First-principles data

Calculations on K₂CdZrO₄ (I-4) with MACE-MPA-0 (machine-learned potential) (remark: doubtful: it relaxed to a cell whose proportions differ from the given one's by over 8%) yield a G_VRH of 8.57 GPa, an E_VRH of 23.03 GPa, an elastic stiffness c11 of 71.87 GPa, an elastic stiffness c12 of 26.86 GPa, an elastic stiffness c13 of 31.85 GPa and an elastic stiffness c33 of 22.25 GPa.

With HSE, we obtain for Ga₈AsN₇ (P3m1) a calculated band gap E_g of 1.61 eV.

Calculations on TiV3C2P2 (P3m1) with HSE yield a calculated band gap E_g of 0.00 eV.

With HSE, we obtain for NbGaBr₆ (R-3) a calculated E_g (direct) of 1.358 eV.

Calculations on YCoNiB2 (I-4m2) with SevenNet-0 (machine-learned potential) yield a V/N of 12.0 Å^3/atom.

Calculations on MgRhCuIn (Pmmm) with HISS yield a calculated band gap E_g of 0.00 eV.

Calculations on boron monoselenide (BSe) (R-3m) with DFT-LDA (remark: doubtful: the cell may not be fully relaxed) yield a V/N of 15.6 Å^3/atom.

Calculations on CrMn₂Ga (Fm-3m) with r²SCAN (remark: doubtful: the run may have ended in a false, metastable or unconverged electronic or spin state) yield an a-axis lattice constant of 6.267 Å, a mass density of 6.250 g/cc, an average distance from each atom to its closest neighbor of 2.714 Å, a shortest Ga–neighbor distance in the first coordination shell of 2.714 Å and a first-shell Ga bond distance (max.) of 2.714 Å.

With r²SCAN, we obtain for Ti₂CGe (R3m) an in-plane ρλ product of 9.560 10⁻¹⁶ Ω m² and a ρλ along the c-axis of 24.56 10⁻¹⁶ Ω m².

Calculations on CdZn₃O₄ (R3m) with SevenNet-l3i5 (machine-learned potential) (remark: without LO-TO splitting) yield a top zone-centre optical mode of 547 cm^-1.

With PET-OMAD-S (machine-learned potential), we obtain for TiSe (P63/mmc) (+0.5% uniaxial strain along [0001]) a V/N of 16.5 Å^3/atom. When unstrained TiSe (P63/mmc) is measured, the volume is 17.06 Å³/atom (diffraction).

Calculations on NbNiCu2 (Pmmn) with HSE yield a calculated band gap E_g of 0.00 eV.

With GGA-PBEsol, we obtain for Sn₂SeTe (R-3m) (using the Pb₂SeTe cell parameters) a calculated band gap E_g of 0.00 eV.

Calculations on BaMg2As2O8 (R-3) with GGA-PBEsol yield a ΔE_f of -2.19 eV per atom.

Calculations on Ag2HgZrTe4 (I-42m) with PET-OMat-S (machine-learned potential) yield a lowest zone-center optical phonon frequency (negative if imaginary) of 24.78 cm^-1.

Calculations on AlHfIr2 (Fm-3m) (on the lattice of MgHfIr2) with GGA-PBEsol yield an average distance from each atom to its closest neighbor of 2.737 Å and an Al-site bond length averaged over the 8 nearest neighbours of 2.737 Å.